r²SCAN gives Ba3Ir2O7 in I4/mmm an elongation of the equilibrium shape of 1, a share of the equilibrium shape on its main form of face of 46 % and a mean surface energy of the equilibrium shape of 0.64 J/m².
HSE06 predicts that La2TiO5 in Cmcm has a volume of 15.8 Å³/atom. When La2TiO5 (Pnma) is measured, the volume is 15.47 Å³/atom (diffraction).
r²SCAN gives a single iron impurity atom in HfZr2N in Cmc21 a heat of solution of Fe of 1.58 eV, a heat of solution of Fe at saturation of 1.94 eV and a change of volume by one atom of Fe of -7.7 Å³.
r2SCAN+rVV10 predicts that Cu2C5NH12Br3 in P-1 has a bulk modulus of 16 GPa.
HSE06+D3 gives CuGa2AsSe2 in Cm a net magnetic moment of 0.00 μB/atom.
r2SCAN+U predicts that Mn5V4O12 in C2/c has an energy of a vacancy of O in a face of 4.01 eV.
r²SCAN gives Cu2SiS3 in Imm2 a formation energy of -0.54 eV/atom.
r²SCAN predicts that Nb3Mo5 in P4/mmm has a bulk modulus of 237 GPa.
the study of a defect (r2SCAN+rVV10, against HSE06's band edges) gives Ge replacing As (Ge_{As}) in stibioclaudetite (SbAsO3) in P21/c a defect's formation energy in mid-gap, under the growth that favours it of 1.51 eV.
r²SCAN predicts that the (011) facet of LaGaTe2 in Pmc21 (remark: perhaps lowered by a distortion) has a surface energy of 0.44 J/m2.
r2SCAN+rVV10 gives Pd13S2 in P-1 a bulk modulus of 156 GPa.
r²SCAN gives Mn3ZnC in Pm-3m a formation energy of -0.12 eV/atom.